Computed values

When Ga2 Se4 Zr1 (R3m, rhombohedral) is calculated with HSE06, the net magnetic moment μ is 0.00 Bohr magnetons per atom. When AuBe5-type ZrNi5 is calculated with r2SCAN, the highest magnetic moment on any atom is 0.70 μB, the saturation magnetic polarisation Js is 0.25 T, the spin polarization ratio at the Fermi energy (absolute value) is 61 % and the min(E_non-FM) − EFM is 63 meV per magnetic atom. When Ga2 O7 Y2 Zn1 (Pnnm, orthorhombic) is calculated with r2SCAN, the electronic contribution to the dielectric constant is 3.89, the minimum optical phonon frequency at q = 0 is 44 cm-1 and the highest phonon frequency at Γ with the non-analytical term correction is 724 cm-1. We ran r2SCAN on Ir2 O1 Ti4 (Fd-3m, cubic) and found that its calculated density is 10.04 g/cc, its cohesive energy is 6.55 eV/atom and its density of states at the Fermi energy is 0.862 per eV per atom. When CsPt2In3 (P-3m1) is calculated with r2SCAN+rVV10, the compression modulus is 45 GPa. We ran HSE06 on BaCu2O4 (C2/m) and found that its theoretical Eg (direct) is 3.21 eV. When Ir1 Ni1 O6 Sr2 (Pmn21, orthorhombic) is calculated with r2SCAN+U, the volume per atom is 12.2 A^3/atom. When Ca3 Mn5 O18 Sr3 Ti1 (P3, trigonal) is calculated with r2SCAN+U, the highest magnetic moment on any atom is 2.53 μB, the saturation magnetic polarisation Js is 0.00 T and the min(E_non-FM) − EFM is -40 meV per magnetic atom. We ran r2SCAN on Al1 Ca3 O1(110) (Pm-3m, cubic) and found that its workfunction is 2.45 eV. When Bi1 O36 Pb17 Ti6 (Cm, monoclinic) is calculated with r2SCAN+rVV10, the volume per atom is 15.3 A^3/atom. We ran HSE06 on N2 Sr1 Zn2 (P-3m1, trigonal) and found that its theoretical band-gap energy is 1.65 eV. When N2 Sr1 Zn2 (P-3m1) is measured, the band gap is 1.6 eV (powder). We ran GW (G0W0@r2SCAN) on Al6 As8 Mg1 Si1 (P-421m, tetragonal) (start: r²SCAN) and found that its theoretical band-gap energy is 2.38 eV. When Be4 N2 O1 (Fd-3m, cubic) is calculated with r2SCAN+rVV10, the ΔHf is -1.57 eV/atom. We ran r2SCAN on H in an interstitial position in Ni2 Th1 Y2 (Pnnm, orthorhombic) and found that its interstitial hydrogen binding energy is 1.04 eV, its V(host + one H atom) − V(host) is 2.6 Å³ and its change in total cell magnetisation on addition of one hydrogen atom is -1.44 μB. When Ga2 Ge3 Mg1 Ni8 Zn10(110) (Cm, monoclinic) is calculated with RPBE (remark: on the MgZn3 side of (110), C next to Zn, O to Mg and Zn), the DFT-RPBE CO2 dissociation barrier starting from the gas-phase molecule is 0.54 eV, the ΔE‡(CO2* dissociation, RPBE) is 0.69 eV, the RPBE transition-state energy for CO2 dissociation is 0.54 eV and the final-state energy EFS for CO2 dissociation (adjacent fragments, RPBE) is 0.13 eV. We ran r2SCAN+rVV10 on F4 O1 Si2 Te1(310) (Cmcm, orthorhombic) (remark: perhaps lowered by a distortion) and found that its surface energy per unit area is 0.11 J/m². When Ca1 Ga1 Ge1 O6 Y1 (I41/a, tetragonal) is calculated with r2SCAN+rVV10, the theoretical Eg (direct) is 4.13 eV. When F4 Ge1 O2 Sn1 (P-1, triclinic) is calculated with r2SCAN+rVV10, the theoretical band-gap energy is 3.50 eV. We ran r2SCAN on Co1 Ge2 Os1 (P21, monoclinic) and found that its compression modulus is 185 GPa. When Nb1 Os1 Ta2 W5 (C2/m, monoclinic) is calculated with r2SCAN, the compression modulus is 286 GPa. We ran r2SCAN on a neutral O-site vacancy in Ba3 Bi4 Hf4 K4 O24 Rb1 (P-43m, cubic) (in the oxygen-rich limit) and found that its formation energy E_f is 0.26 eV. We ran the study of a defect (r2SCAN+rVV10, along one configuration coordinate) on Cd on In's site in InGa2Te3 (C2/m) and found that its Huang–Rhys parameter S of the defect center is 8.4 and its room-temperature linewidth of the acceptor emission band is 0.22 eV. When As2 Ba1 O16 Sr5 V2 (P-1, triclinic) is calculated with r2SCAN, the electronic contribution to the dielectric constant is 3.38, the minimum optical phonon frequency at q = 0 is 25 cm-1 and the highest phonon frequency at Γ with the non-analytical term correction is 942 cm-1. We ran r2SCAN on Al8 Co4 Ti3 (Fm-3m, cubic) and found that its ΔHf is -0.52 eV/atom.